Calculated properties

[r2SCAN meta-GGA] A15 V3Au, -0.8% (110) biaxial strain: V/N = 14.1 Å³/atom [lab value: unstrained V3Au (Pm-3m): volume = 15.57 Å³/atom (diffraction)]
[HSE06 hybrid DFT] ordered Hf0.2Zr0.8 in Immm, #71: V/N = 23.0 Å³/atom
[rMS-RPBEl] Sr6Ag3Al2Sn in C2, #5 (remark: doubtful: it relaxed to a cell whose proportions differ from the given one's by over 8%): V/N = 34.6 Å³/atom
[GGA-PBEsol] CoNi2 in I4/mmm, #139, -1% (001) biaxial strain: V/N = 10.3 Å³/atom